PET-MAD-S 1.6 (machine-learned potential) run on cesium hexafluorostannate (Fm3̄m, No. 225) finished: longitudinal acoustic velocity (polycrystalline average) = 3.138 km s⁻¹, polycrystalline transverse sound velocity = 2.068 km s⁻¹, Debye temperature ΘD from the average sound velocity = 243.2 K
SevenNet-l3i5 (machine-learned potential) run on LaBiAl₂O₆ (Fm3̄m, No. 225), in the LaYAl₂O₆ lattice finished: longitudinal acoustic velocity (polycrystalline average) = 6.839 km s⁻¹, polycrystalline transverse sound velocity = 3.815 km s⁻¹, Debye temperature ΘD from the average sound velocity = 573.9 K
GGA-PBE run on rock-salt tin monosulfide finished: longitudinal acoustic velocity (polycrystalline average) = 4.387 km s⁻¹, polycrystalline transverse sound velocity = 2.499 km s⁻¹, Debye temperature ΘD from the average sound velocity = 283.5 K [experiment: SnS (Pnma): longitudinal speed of sound 3715 m/s (ultrasonic pulse echo), transverse speed of sound 1701 m/s (ultrasonic pulse echo); SnS (orthorhombic, Pnma): Debye temperature 270 K (80 K)]
GGA-PBEsol run on antiperovskite Ca₃PbO (Pm3̄m, No. 221) finished: longitudinal acoustic velocity (polycrystalline average) = 4.852 km s⁻¹, polycrystalline transverse sound velocity = 3.052 km s⁻¹, Debye temperature ΘD from the average sound velocity = 355.9 K
GFN1-xTB (tight binding) run on SnGeSi4N8 (Pm) finished: longitudinal acoustic velocity (polycrystalline average) = 7.415 km s⁻¹, polycrystalline transverse sound velocity = 3.963 km s⁻¹, Debye temperature ΘD from the average sound velocity = 579.1 K
PET-OMat-S (machine-learned potential) run on Na₃SrYSe₄ (P4̄3m, No. 215) finished: longitudinal acoustic velocity (polycrystalline average) = 3.661 km s⁻¹, polycrystalline transverse sound velocity = 1.677 km s⁻¹, Debye temperature ΘD from the average sound velocity = 175.5 K
GGA-PBEsol run on CoAl₂ (P3̄m1, No. 164) finished: longitudinal acoustic velocity (polycrystalline average) = 6.606 km s⁻¹, polycrystalline transverse sound velocity = 3.587 km s⁻¹, Debye temperature ΘD from the average sound velocity = 502.7 K
PET-OMat-S (machine-learned potential) run on Ir3Pd (Pm-3m) finished: longitudinal acoustic velocity (polycrystalline average) = 4.848 km s⁻¹, polycrystalline transverse sound velocity = 2.552 km s⁻¹, Debye temperature ΘD from the average sound velocity = 347.0 K
PET-OMat-S (machine-learned potential) run on damiaoite (PtIn₂) finished: longitudinal acoustic velocity (polycrystalline average) = 3.344 km s⁻¹, polycrystalline transverse sound velocity = 1.471 km s⁻¹, Debye temperature ΘD from the average sound velocity = 175.1 K
PET-OMat-S (machine-learned potential) run on SrPbRu2O6 (Fm-3m) finished: longitudinal acoustic velocity (polycrystalline average) = 5.459 km s⁻¹, polycrystalline transverse sound velocity = 2.698 km s⁻¹, Debye temperature ΘD from the average sound velocity = 387.4 K
SevenNet-0 (machine-learned potential) run on B2 ScAg finished: longitudinal acoustic velocity (polycrystalline average) = 3.883 km s⁻¹, polycrystalline transverse sound velocity = 1.467 km s⁻¹, Debye temperature ΘD from the average sound velocity = 181.2 K
GGA-PBEsol run on Cs₂HgSe (Fm3̄m, No. 225), in the Cs₂HgTe lattice finished: longitudinal acoustic velocity (polycrystalline average) = 1.727 km s⁻¹, polycrystalline transverse sound velocity = 1.022 km s⁻¹, Debye temperature ΘD from the average sound velocity = 96.48 K
PET-MAD-S 1.6 (machine-learned potential) run on fcc silver finished: longitudinal acoustic velocity (polycrystalline average) = 3.477 km s⁻¹, polycrystalline transverse sound velocity = 1.712 km s⁻¹, Debye temperature ΘD from the average sound velocity = 220.6 K [experiment: longitudinal speed of sound 3690 m/s (polycrystal), transverse speed of sound 1.61 km/s (polycrystal, 295 K), Debye temperature 216 K (from elastic constants, from measured elastic constants)]
GGA-PBEsol run on CsCl-type lanthanum monotelluride finished: longitudinal acoustic velocity (polycrystalline average) = 3.841 km s⁻¹, polycrystalline transverse sound velocity = 2.144 km s⁻¹, Debye temperature ΘD from the average sound velocity = 231.2 K [experiment: LaTe (NaCl type, Fm-3m): Debye temperature 175 K (calorimetric, from specific heat at helium temperatures)]
CHGNet 0.3.0 (machine-learned potential) run on DyAl2 (Fd-3m) finished: longitudinal acoustic velocity (polycrystalline average) = 3.992 km s⁻¹, polycrystalline transverse sound velocity = 1.406 km s⁻¹, Debye temperature ΘD from the average sound velocity = 174.4 K
GGA-PBEsol run on antifluorite Mg2Ge (Fm-3m) finished: longitudinal acoustic velocity (polycrystalline average) = 5.963 km s⁻¹, polycrystalline transverse sound velocity = 3.748 km s⁻¹, Debye temperature ΘD from the average sound velocity = 442.0 K [experiment: Debye temperature 492 K (single crystal, from elastic constants)]
PET-OMat-S (machine-learned potential) run on purple plague (AuAl₂) (Fm3̄m, No. 225) finished: longitudinal acoustic velocity (polycrystalline average) = 3.331 km s⁻¹, polycrystalline transverse sound velocity = 0.661 km s⁻¹, Debye temperature ΘD from the average sound velocity = 85.08 K [experiment: Debye temperature 297 K (CaF2 type, calorimetric, from 1.4-4.2 K heat capacity, low-temperature calorimetry)]
PET-MAD-S 1.6 (machine-learned potential) run on simple cubic antimony, initial space group: Pm-3m finished: longitudinal acoustic velocity (polycrystalline average) = 3.553 km s⁻¹, polycrystalline transverse sound velocity = 1.936 km s⁻¹, Debye temperature ΘD from the average sound velocity = 208.6 K [experiment: Sb (R-3m): longitudinal speed of sound 3.14 km/s (298 K), transverse speed of sound 1.73 km/s (293 K); Sb (rhombohedral, R-3m): Debye temperature 211 K (0 K)]
GGA-PBEsol run on gallium antimonide (F4̄3m, No. 216), in the InSb lattice (remark: doubtful) finished: longitudinal acoustic velocity (polycrystalline average) = 3.265 km s⁻¹, polycrystalline transverse sound velocity = 2.225 km s⁻¹, Debye temperature ΘD from the average sound velocity = 222.3 K [experiment: unstrained GaSb (sphalerite, F-43m): Debye temperature 265.5 K (from elastic constants, from elastic moduli, at 0 K)]
SevenNet-0+D3(BJ) (machine-learned potential) run on beta-mercury sulfide (F4̄3m, No. 216) finished: longitudinal acoustic velocity (polycrystalline average) = 2.907 km s⁻¹, polycrystalline transverse sound velocity = 0.991 km s⁻¹, Debye temperature ΘD from the average sound velocity = 113.2 K [experiment: HgS (cinnabar, P3121): longitudinal speed of sound 2.4 km/s, transverse speed of sound 1.27 km/s; HgS (phase not stated): Debye temperature 152 K (calorimetric, extrapolated to 0 K)]
GGA-PBEsol run on cubic hafnium oxide (Fm3̄m, No. 225) finished: longitudinal acoustic velocity (polycrystalline average) = 6.261 km s⁻¹, polycrystalline transverse sound velocity = 3.305 km s⁻¹, Debye temperature ΘD from the average sound velocity = 501.6 K [experiment: HfO2 (P21/c): Debye temperature 484 K (polycrystal, from elastic constants, from sonic-resonance elastic moduli)]
GFN1-xTB (tight binding) run on fcc copper finished: longitudinal acoustic velocity (polycrystalline average) = 3.620 km s⁻¹, polycrystalline transverse sound velocity = 1.632 km s⁻¹, Debye temperature ΘD from the average sound velocity = 227.6 K [experiment: longitudinal speed of sound 4700 m/s (typical value), transverse speed of sound 2300 m/s, or 2.3 km/s (fcc), Debye temperature 345 K (0 K, from elastic constants)]
MACE-MPA-0 (machine-learned potential) run on lead hafnate (Pm3̄m, No. 221), in the PbTiO₃ lattice finished: longitudinal acoustic velocity (polycrystalline average) = 6.143 km s⁻¹, polycrystalline transverse sound velocity = 3.110 km s⁻¹, Debye temperature ΘD from the average sound velocity = 446.5 K
MACE-MPA-0 (machine-learned potential) run on RbOs₂Se₆ (Fd3̄m, No. 227) finished: longitudinal acoustic velocity (polycrystalline average) = 3.074 km s⁻¹, polycrystalline transverse sound velocity = 1.584 km s⁻¹, Debye temperature ΘD from the average sound velocity = 173.9 K